LaMnSbO6 (P312) | PBEsol+U | CBM effective mass 1.55 mₑ
ScV2 (P6/mmm) | WC | density of electronic states g(E) within roughly 0.2 eV on either side of the Fermi level 1.041 states/eV per atom | average electron speed at the Fermi level 2.671 10⁵ m/s
trigonal Hg3ZnS2Se2 (P3m1, #156) | r²SCAN0 | computed energy band gap 1.3 eV
tetragonal Au2CuSbS4 (I-42m, #121) | r²SCAN | density of electronic states g(E) within roughly 0.2 eV on either side of the Fermi level 0.265 states/eV per atom
orthorhombic C2N2S2Se (Pnma, #62), under 1 GPa pressure | rVV10 | mean atomic volume 18 Å^3/atom [experiment: C2N2S2Se (Pnma) at ambient pressure: volume = 20.37 Å³/atom (diffraction)]
rhombohedral Y2ScAlO6 (R-3, #148), uniaxial [0001] strain of +1.6%, laterally clamped | GGA-PBEsol | average nearest-neighbor distance 1.993 Å | shortest Sc–X distance (X in the first shell) 2.084 Å | d_max from Sc to its first coordination shell 2.084 Å
rhombohedral Ge7Si4C3 (R3m, #160) | PET-OMat-S (machine-learned potential) | mean atomic volume 18 Å^3/atom
rhombohedral ZnB2SiO6 (R-3, #148) | r²SCAN (remark: doubtful) | hole eff. mass (directional harmonic avg.) 2.775 mₑ
rhombohedral Cd5SSeTe3 (R3m, #160), biaxial ε∥ = +4.5%, (0001) plane | HSE | computed minimum direct energy gap 1.119 eV | E_strain 28.17 meV/atom | average in-plane stress (tensile positive) 3.136 GPa
Pd5AuSn3 (P63/mcm) | r²SCAN+SOC | density of electronic states g(E) within roughly 0.4 eV on either side of the Fermi level 0.317 states/eV per atom
tetragonal Zr4TiMg5 (P4/mmm, #123), biaxial ε∥ = +2%, (001) plane | HSE12 | density of electronic states g(E) within roughly 0.2 eV on either side of the Fermi level 0.313 states/eV per atom
Ca2LiIn3Al4 (P-4m2) | r²SCAN+rVV10 | mean atomic volume 23 Å^3/atom
C18H24N2O4 (P-1) | r²SCAN0 | computed energy band gap 2.5 eV
tetragonal Rb2TaBr2I4 (I4/mmm, #139) | r²SCAN | mean atomic volume 40 Å^3/atom
K2O (Pnma) | LAK | threshold energy for strong absorption (10 per micrometer) 4.195 eV | R(589 nm) 8.721 % | n at 589 nm 1.838 | Im(ñ) at 589 nm 0.000 | n at 193 nm 1.350 | Im(ñ) at 193 nm 0.858
monoclinic SrAuAg (C2/m, #12) | SevenNet-l3i5 (machine-learned potential) | E_f -0.5 eV/atom